First-principles data

* Mg2Ni2Al (Immm, no. 71): MACE-MPA-0 (machine-learned potential) (remark: without LO-TO splitting) highest Γ-point phonon frequency 355 1/cm
* Ru3Ge (Fm-3m, no. 225), using the Co3Ge cell parameters: LDA density of states within about 0.2 eV of the Fermi energy 1.242 states/eV per atom, average electron speed at the Fermi level 2.603 10⁵ m/s
* IrGa4Al (I4/mcm, no. 140): HSE06 ΔE_f -0.42 eV/atom
* MnRh2In (P4/mmm, no. 123), (001) in-plane biaxial strain of +1%: WC density of states within about 0.2 eV of the Fermi energy 0.741 states/eV per atom, average electron speed at the Fermi level 2.339 10⁵ m/s, spin polarisation in the vicinity of the Fermi level 67.24 %, maximum local spin moment 3.671 Bohr magnetons
* ScMnPb (P4/nmm, no. 129): r2SCAN density of states within about 0.2 eV of the Fermi energy 0.438 states/eV per atom, spin polarisation in the vicinity of the Fermi level -47.91 %, maximum local spin moment 4.144 Bohr magnetons
* Fe4Co4N (I4/mmm, no. 139), [110], [001] shear strain component = +3.6%: r2SCAN magnetic moment 1.98 μ_B/atom
* TaTcIrAl (P42/mmc, no. 131): optB88-vdW density of states within about 0.4 eV of the Fermi energy 0.176 states/eV per atom
* Sc3Ni2Ag3 (P-62m, no. 189): r2SCAN volume per atom 17.3 Å³/atom
* HgMg3Se2Te2 (R3m): PBEsol average electron effective mass 0.09 m_0
* Co2Pt4Ni3 (C2/m): PBEsol magnetic moment 0.77 μ_B/atom
* Ta2Au3 (I4/mmm, no. 139), under uniaxial strain of +2% in the [100] direction, other dimensions fixed: PBEsol (remark: doubtful) E_strained − E_unstrained 6.292 meV per atom
* manganese monosilicide (Pm-3m, no. 221): SevenNet-l3i5 (machine-learned potential) polycrystalline longitudinal elastic wave velocity v_l 6.335 km s⁻¹, polycrystalline transverse sound velocity 3.204 km s⁻¹, Debye temperature derived from elastic moduli 478.1 K; vs observed: MnSi (B20, P213): Debye temperature 534 K (polycrystal, calorimetric, low-temperature fit, 2-18 K, relaxation calorimetry)
* Ti2Sn (P63/mmc, no. 194), +3% strain applied along the [11-20] axis: HISS volume per atom 18.0 Å³/atom; vs observed: unstrained Ti2Sn (P63/mmc): volume 17.81 Å³/atom (diffraction)
* Bi3SbSeTe5 (R3m): TPSSh computed smallest direct gap 0.798 eV
* CdPb4S5 (I4/mmm, no. 139): vdW-DF3-opt1 computed VBM–CBM gap 0.57 eV
* HfPdP (P-62m): TM density of states within about 0.2 eV of the Fermi energy 0.587 states/eV per atom